Simulation summary

Task: estimate the DFT (PBEsol) result for the (100) face of body-centered tetragonal zinc(II) oxide (8.3 Å thin film).
Answer: E_vac − E_CBM 4.57 eV
In the lab, ZnO (wurtzite, P63mc) shows an electron affinity of 4.35 eV.

Q: What does DFT (PBEsol) give for monoclinic ordered Mg0.25Zn0.75S0.25Se0.25Te0.5 (Pm, no. 6)?
A: The volumetric mass density is 4.832 g cm⁻³, the mean nearest-neighbour (NN) spacing is 2.460 angstrom, the unit-cell parameter a is 6.842 angstrom, the lattice parameter b is 4.121 angstrom, the unit cell dimension c is 7.149 angstrom and the interaxial angle β in the conventional cell is 90.29 deg.

Q: What does DFT (PBEsol) give for the (010) face of orthorhombic La2OS2 (Pnma, no. 62) (4.1 Å thin film)?
A: The specific surface energy is 0.64 J/m2.

Task: estimate the LDA (VWN) result for a freestanding sheet of rhombohedral bismuth(III) telluride (R-3m, no. 166) (layer count 1).
Answer: m_e* 0.08 m_0

Q: What does DFT (PBE) give for WAs2 (C2/m)?
A: The unit-cell parameter a is 9.166 angstrom, the lattice parameter b is 3.350 angstrom, the unit cell dimension c is 7.742 angstrom, the volumetric mass density is 10.68 g cm⁻³, the mean nearest-neighbour (NN) spacing is 2.568 angstrom and the interaxial angle β in the conventional cell is 119.2 deg.
As measured, it has a = 9.079, b = 3.318, c = 7.692 Å (on the paper's own axes).

Task: estimate the DFT (PBE) result for Hf2SnSiO8 (I-4m2).
Answer: longitudinal wave velocity of the polycrystalline aggregate 6.225 km s⁻¹, S-wave velocity of the polycrystalline material 2.922 km s⁻¹ and Debye temperature (elastic) 425.7 K

Task: estimate the SCAN result for an aluminum substitutional on indium in cubic InAu2Lu (Fm-3m, no. 225) (25% Al substitution).
Answer: density of electronic states g(E) within roughly 0.4 eV on either side of the Fermi level 0.345 states/eV per atom

Q: What does DFT (PBE) give for the (001) surface of B20 RhSi (P213) (7.1 Å film)?
A: The mean nearest-neighbour (NN) spacing is 2.436 angstrom, the distance between the top and bottom atomic planes of the slab is 5.360 angstrom and the shortest interatomic distance d_min is 2.419 angstrom.